| formula | symmetry | system | observed | method | computed band gap [eV] |
|---|---|---|---|---|---|
| TiO2 | P6_222 | - | TiO2 (phase not stated): band gap = 3.03 eV (0 K, direct) | hybrid DFT (HSE06) | 5.0 |
| hexagonal Fe2P | - | - | band gap = 0 eV (metallic, no gap) | DFT (PBEsol) | 0.0 |
| GeBi2Sb2Te7 | P3m1 | (0001) plane strained biaxially by +0.5% | - | DFT-LDA | 0.2 |
| TiPO3 | - | sheet | - | hybrid DFT (HSE06) | 0.0 |
| AsVSe4 | - | sheet | - | DFT-LDA | 0.0 |
| ScAlN2 | P3m1 | - | - | PW91 | 3.2 |
| Mo3P | I-42m | - | band gap = 0 eV (a metal, no gap) | DFT-LDA | 0.0 |
| ZrTa2Nb2N5 | R-3m | - | - | DFT (PBEsol) | 0.0 |